First-principles data

DFT-PBEsol run on HgSiSe (P3m1) (remark: doubtful) finished: mass density = 7.968 g/cc, lattice constant c = 5.498 Å
DFT (r2SCAN) run on Sb2GaP3 (Immm) finished: mass density = 5.572 g/cc, ⟨dNN⟩ = 2.687 Å, a-axis lattice constant = 3.847 Å, b = 5.467 Å, lattice constant c = 11.51 Å, mean Sb-site bond distance (CN = 6) = 2.749 Å
DFT (r2SCAN) run on AlRh3Ni3Ru (R3m) finished: mass density = 10.16 g/cc, ⟨dNN⟩ = 2.450 Å, a-axis lattice constant = 4.127 Å, lattice constant c = 20.36 Å, mean Rh-site bond distance (CN = 14) = 2.702 Å
DFT (r2SCAN) run on Ba2Pd3P3 (Immm) finished: mass density = 6.861 g/cc, ⟨dNN⟩ = 2.642 Å, a-axis lattice constant = 4.312 Å, b = 4.449 Å, lattice constant c = 34.66 Å, mean first-shell distance at the P site = 2.508 Å
DFT-PBEsol run on ZnBeSeTe (R3m) finished: mass density = 5.250 g/cc, ⟨dNN⟩ = 2.326 Å, a-axis lattice constant = 3.981 Å, lattice constant c = 19.43 Å, mean Be-site bond distance (CN = 4) = 2.381 Å
DFT-PBEsol run on MgEuSb (I4/mmm) finished: mass density = 6.205 g/cc, ⟨dNN⟩ = 3.120 Å, a-axis lattice constant = 4.448 Å, lattice constant c = 16.12 Å, mean Eu-site bond distance (CN = 9) = 3.332 Å
DFT-PBEsol run on monoclinic Cr3Te4 finished: mass density = 6.865 g/cc, ⟨dNN⟩ = 2.697 Å, a-axis lattice constant = 13.68 Å, b = 3.920 Å, lattice constant c = 6.837 Å, β angle of the conventional unit cell = 118.5 ° [expt.: a = 13.977, b = 3.93, c = 6.862 Å (synchrotron powder XRD, on the paper's own axes)]
DFT-PBEsol run on NpSe (Fm-3m) finished: mass density = 11.52 g/cc, ⟨dNN⟩ = 2.835 Å, a-axis lattice constant = 5.669 Å, mean Se-site bond distance (CN = 6) = 2.835 Å [expt.: a = 5.804 Å (NaCl type)]
DFT (r2SCAN) run on In5Hf4Zn (P4/mmm) finished: mass density = 10.67 g/cc, ⟨dNN⟩ = 3.068 Å, a-axis lattice constant = 3.128 Å, lattice constant c = 21.52 Å, mean Hf-site bond distance (CN = 12) = 3.121 Å
DFT (r2SCAN) run on RuTa (Imma) finished: mass density = 14.69 g/cc, ⟨dNN⟩ = 2.686 Å, a-axis lattice constant = 3.136 Å, b = 4.395 Å, lattice constant c = 9.254 Å, mean Ta-site bond distance (CN = 8) = 2.725 Å [expt.: RuTa (L1_0, P4/mmm): density = 14.83 g/cm³]
r²SCAN+rVV10 run on GeSnSeTe (P63mc) finished: mass density = 4.819 g/cc, ⟨dNN⟩ = 2.741 Å, a-axis lattice constant = 3.907 Å, lattice constant c = 20.75 Å, mean Ge-site bond distance (CN = 3) = 2.618 Å
r²SCAN+D3(BJ) run on C2MgN2Se2 (P21/c) finished: mass density = 2.875 g/cc, ⟨dNN⟩ = 1.471 Å, a-axis lattice constant = 5.491 Å, b = 3.882 Å, lattice constant c = 12.70 Å, β angle of the conventional unit cell = 91.42 °
DFT (r2SCAN) run on Cu2Hf3Si4 (C2/m) finished: mass density = 9.364 g/cc, ⟨dNN⟩ = 2.411 Å, a-axis lattice constant = 9.861 Å, b = 3.863 Å, lattice constant c = 7.683 Å, β angle of the conventional unit cell = 110.1 °
DFT (r2SCAN) run on Ir2Mn (Cmcm) (remark: not the ground state; doubtful) finished: mass density = 18.68 g/cc, ⟨dNN⟩ = 2.608 Å, a-axis lattice constant = 2.679 Å, b = 13.80 Å, lattice constant c = 4.226 Å, mean Mn-site bond distance (CN = 12) = 2.640 Å
DFT (r2SCAN) run on Ge5SSe3Te (R3m), R3m ordered phase, 14% dissimilar pairs finished: mass density = 5.276 g/cc, ⟨dNN⟩ = 2.641 Å, a-axis lattice constant = 3.947 Å, lattice constant c = 106.3 Å
DFT (r2SCAN) run on Hf3B2 (P4/mbm) finished: mass density = 12.73 g/cc, ⟨dNN⟩ = 2.280 Å, a-axis lattice constant = 6.452 Å, lattice constant c = 3.492 Å, mean first-shell distance at the Hf site = 2.723 Å